Relaxed structures from a DFT study of interstitial Na in Y2O3 (Ia-3)

They can include metastable forms and reference structures, such as a clean host or a free molecule. Learned potentials proposed many of the starting structures, and made any amorphous part.

A periodic cell (NaO48Y32, atomic moments summing to 0.6 μB), relaxed in r2SCAN with forces of up to 0.21 eV/Å left:
81
Lattice="0 0 -10.6087 0 10.6087 0 10.6087 0 0" pbc="T T T"
Y 5.293 5.313 -10.592
O 3.816 1.374 -9.581
O 6.77 3.905 -9.574
O 1.525 6.685 -9.574
O 9.081 9.23 -9.514
O 9.558 1.51 -9.229
O 1.041 3.812 -9.229
O 6.389 6.843 -9.213
O 4.241 9.105 -9.238
O 6.681 1.046 -9.108
O 3.921 4.256 -9.103
O 9.24 6.394 -9.072
O 1.39 9.591 -9.15
Y 5.286 2.648 -8.301
Y 0.124 7.978 -8.307
Y 2.988 0.021 -7.971
Y 7.611 5.18 -7.977
Y 8.307 0.1 -7.925
Y 2.321 5.286 -7.947
Na 7.98 7.954 -7.92
Y 0.023 2.648 -7.607
Y 5.19 7.939 -7.605
O 1.365 1.019 -6.792
O 9.244 4.238 -6.811
O 3.932 6.329 -6.765
O 6.676 9.511 -6.827
O 4.235 1.509 -6.7
O 6.36 3.798 -6.672
O 1.077 6.796 -6.696
O 9.533 9.068 -6.681
O 6.852 6.676 -6.454
O 1.506 3.912 -6.358
O 3.777 9.238 -6.362
O 9.131 1.384 -6.326
Y 5.291 0.026 -5.332
Y 2.649 2.31 -5.292
Y 7.965 2.993 -5.283
Y 0.02 5.3 -5.315
Y 2.647 7.606 -5.283
Y 10.585 10.574 -5.298
Y 5.399 5.378 -5.213
Y 7.839 8.224 -5.086
O 6.79 1.385 -4.287
O 3.827 3.934 -4.254
O 9.229 6.686 -4.305
O 1.485 9.229 -4.262
O 1.023 1.489 -3.924
O 9.572 3.829 -3.931
O 4.2 6.809 -3.915
O 6.256 9.25 -3.906
O 3.912 1.048 -3.828
O 6.698 4.184 -3.787
O 1.391 6.328 -3.815
O 9.201 9.547 -3.778
Y 5.289 2.647 -2.997
Y 0.025 7.945 -3.01
Y 2.309 0.003 -2.656
Y 7.585 0.03 -2.656
Y 8.257 5.372 -2.725
Y 3.002 5.298 -2.649
Y 5.376 7.889 -2.365
Y 10.591 2.671 -2.305
O 9.216 1.055 -1.492
O 1.371 4.266 -1.486
O 3.939 9.565 -1.511
O 6.334 1.485 -1.374
O 4.259 3.808 -1.364
O 6.694 6.288 -1.395
O 9.589 6.794 -1.397
O 1.032 9.124 -1.382
O 6.818 9.217 -1.059
O 1.477 1.38 -1.039
O 9.101 3.946 -1.036
O 3.829 6.681 -1.047
Y 7.977 7.593 -0.099
Y 2.672 8.309 -0.053
Y 10.587 0.003 -0.015
Y 7.946 2.322 -0.023
Y 2.647 2.996 -0.006
Y 10.6 5.297 0.001
Y 5.307 10.584 -0.013
